Calculations on TiBi in P4/nmm with SCAN+rVV10 yield an energy of formation of -0.24 eV/atom.
Calculations on Ru₄Ca₄BC₃ in I4mm with r2SCAN yield an energy of formation of -0.10 eV/atom.
Calculations on Ba2Mg2BiSbH2 in P21/m with r2SCAN yield an energy of formation of -0.83 eV/atom.
With PET-MAD-S 1.6 (machine-learned potential), we obtain for a two-dimensional (2D) nanosheet of Sb₃Se₄ in C2/m (1 layer) (remark: doubtful: it includes the strain energy of another functional's geometry) an energy of formation of -0.13 eV/atom.
With PBEsol, we obtain for ScY₅P₂As₃Sb in Cm an energy of formation of -1.48 eV/atom.
With GAM, we obtain for SnAu₃In in Pmmn (remark: doubtful: it includes the strain energy of another functional's geometry) an energy of formation of 0.06 eV/atom.
Calculations on TiZrO₄ in P-42₁m with LDA (remark: doubtful: it includes the strain energy of another functional's geometry) yield an energy of formation of -3.56 eV/atom. In the lab, TiZrO4 (orthorhombic alpha-PbO2 type, disordered, Pbcn) shows a formation enthalpy of -2015 kJ/mol (powder, 298 K, oxide-melt solution calorimetry with tabulated oxide enthalpies).
Calculations on SnZn₂Mg₃ in P4/mmm with HSE06 (remark: doubtful: it includes the strain energy of another functional's geometry) yield an energy of formation of -0.05 eV/atom.
Calculations on HgCd₃SrBa in R3m with AM05 (remark: doubtful: it includes the strain energy of another functional's geometry) yield an energy of formation of -0.33 eV/atom.
Calculations on Hf₃Ge₂ in P4/mbm with SevenNet-l3i5 (machine-learned potential) yield an energy of formation of -0.70 eV/atom.
Calculations on BaSr3Zn2 in P4mm with r2SCAN+SOC (remark: doubtful: it includes the strain energy of another functional's geometry) yield an energy of formation of -0.14 eV/atom.
Calculations on Sn₅Sr₃ in Cmcm with SCAN+rVV10 (remark: doubtful: it includes the strain energy of another functional's geometry) yield an energy of formation of -0.68 eV/atom.
Calculations on Sc3PdNi2 in P4/mmm with HSE06 (remark: doubtful: it includes the strain energy of another functional's geometry) yield an energy of formation of -0.68 eV/atom.
With HSE06, we obtain for Pb₈SeS₅Te₂ in Fmm2 an energy of formation of -0.50 eV/atom.
Calculations on InZn₂Au₂ in I4/mmm with BEEF-vdW (remark: doubtful: it includes the strain energy of another functional's geometry) yield an energy of formation of -0.11 eV/atom.
Calculations on Al₅Cu₂Ru₂Ni in Cm with MS-PBEl (remark: doubtful: it includes the strain energy of another functional's geometry) yield an energy of formation of -0.37 eV/atom.